First-principles data

1. WRuIr2O8 in Cmmm, -1% biaxial strain in the (100) plane: DFT (PBE) largest Ir–ligand distance in the first coordination shell 2.025 angstrom, lattice strain perpendicular to the (100) planes 0.544 %
2. AgErNi4 in F-43m, -1.5% equibiaxial strain in (001): r2SCAN meta-GGA (remark: doubtful: the run may have ended in a false, metastable or unconverged electronic or spin state) magnetic moment per atom 0.73 μB/atom
3. Zn2PBr in R3m, +1% biaxial strain in the (0001) plane: PET-MAD-S 1.6+D3(BJ) (machine-learned potential) (remark: without LO-TO splitting) highest phonon wavenumber at q = 0 (without LO–TO splitting) 374 cm-1
4. AlInN2 in Pmc21: DFT (PBE) mean atomic volume 13.1 Å3/atom
5. YTaO4 (yttrium tantalate) in P-4m2: GW (G₀W₀@PBE) calculated energy gap 3.76 eV [experimental value: YTaO4 (phase not stated): optical gap = 5.0 eV (luminescence excitation spectrum)]
6. Ba2MoO6Zr in Fm-3m, ε_[111] = -3.6%, uniaxial: DFT-LDA density of states within about 0.2 eV of the Fermi energy 0.372 states/eV per atom, strain-induced change in total energy 12.92 meV/atom, uniaxial stress (tension positive) -8.697 GPa
7. La2NiS6Zn in R-3, 2 GPa: DFT (PBE) mean atomic volume 19.5 Å3/atom
8. Fe2TiO5 (ferric titanate) in Cmc21, ε_[100] = -3%, uniaxial: rigid-ion Morse (force field) mean atomic volume 11.0 Å3/atom [experimental value: unstrained Fe2TiO5 (C2/c): volume = 10.43 Å³/atom (diffraction)]